In the lab, CoSi (P213) shows a C44 of 118.5 GPa (single crystal, 6.5 K, sound velocities). We ran vdW-DF-cx on ε-cobalt monosilicide and found that its elastic constant C33 is 393 GPa, its elastic constant C44 is 126 GPa and its elastic constant C66 is 126 GPa.
We ran vdW-DF3-opt2 on orthorhombic LaGaO3 [Pnma] and found that its elastic constant C33 is 299 GPa, its elastic constant C44 is 93.3 GPa and its elastic constant C66 is 95.6 GPa.
We ran AM05 on Bi₂PbS₄ [Pnma] (remark: it relaxed far from the starting structure) and found that its elastic constant C33 is 77.3 GPa, its elastic constant C44 is 30.3 GPa and its elastic constant C66 is 10.3 GPa.
As measured, LiBr (Fm-3m) has a C44 of 19.3 GPa (NaCl structure, single crystal, 298 K, adiabatic, ultrasonic). We ran GGA-PBE on rock-salt lithium bromide [Fm3̄m] and found that its elastic constant C33 is 42.2 GPa, its elastic constant C44 is 19.2 GPa and its elastic constant C66 is 19.2 GPa.
We ran BLYP on AlTa₂C MAX phase and found that its elastic constant C33 is 296 GPa, its elastic constant C44 is 134 GPa and its elastic constant C66 is 100 GPa.
When Re₂C [P6₃/mmc] is calculated with B3LYP, the elastic constant C33 is 965 GPa, the elastic constant C44 is 253 GPa and the elastic constant C66 is 254 GPa.
Experimentally, As (R-3m) has a C33 of 59.1 GPa (α-As), a C44 of 22.5 GPa (trigonal, single crystal, 298 K) and a C66 of 50 GPa (single crystal, ultrasonic pulse echo). When gray As [R-3m] is calculated with OFR2, the elastic constant C33 is 45.4 GPa, the elastic constant C44 is 46.5 GPa and the elastic constant C66 is 50.1 GPa.
We ran vdW-DF2 on α-manganese(II,III) oxide and found that its elastic constant C33 is 118 GPa, its elastic constant C44 is 45.2 GPa and its elastic constant C66 is 29.3 GPa.